silver aluminum selenide (P3m1), uniaxially strained by +1.5% along [11̄00], zero transverse strain by GW (G0W0@HSE06) → calculated direct band gap 2.296 eV; vs experimental value: unstrained AgAlSe2 (I-42d): band gap 2.7 eV (powder, diffuse reflectance)
Cd₅STe₄ (Imm2) by PBEsol → calculated direct band gap 0.464 eV
MgZnSi₂N₄ (I4̄) by evGW@r2SCAN → calculated direct band gap 5.393 eV
YAlF₆ (yttrium aluminum fluoride) (Fm3̄m) by DD-r2SCANH → calculated direct band gap 13.73 eV
SiGe (P4₃22), +1.2% uniaxial strain parallel to [001] by PBEsol+SOC → calculated direct band gap 0.356 eV
Al₄TeSeS₂ (R3m) by evGW0@PBEsol → calculated direct band gap 2.223 eV
RbBrF₂ (R3̄m), ε_biax = -0.75% in the (0001) plane by r2SCAN → calculated direct band gap 3.482 eV
KLiO (Cmce), +1.5% shear strain between [100] and [010] by HSE06 → calculated direct band gap 4.127 eV
Ba₄CaSe₅ (barium calcium selenide) (I4/mmm) by r2SCAN+D4 → calculated direct band gap 2.322 eV
Ga3AlN4 (I-42m), +2.4% biaxial strain in the (001) plane by PBEsol → calculated direct band gap 2.060 eV; vs experimental value: Ga3AlN4 (alloy, P63mc): band gap 3.95 eV (film, 106 nm, 300 K, spectroscopic ellipsometry)
RbK₂LaBr₆ (rubidium potassium lanthanum bromide) (R3), biaxially strained by +1% in the (0001) plane, cell otherwise fixed by N12-SX → calculated direct band gap 5.848 eV
CdHgZn2S4 (R3m) by LDA → calculated direct band gap 0.559 eV
In4AlP4Sb (Imm2) by r2SCAN+rVV10 → calculated direct band gap 0.728 eV
K₂AuH₅ (potassium gold hydride) (I4mm) by MS2 → calculated direct band gap 1.921 eV
Mg₃ZnSTe₃ (R3m) by PBEsol → calculated direct band gap 1.354 eV
NaIrS₂ (sodium iridium sulfide) (P3̄m1) by r2SCAN+D3(BJ)-ATM → calculated direct band gap 1.601 eV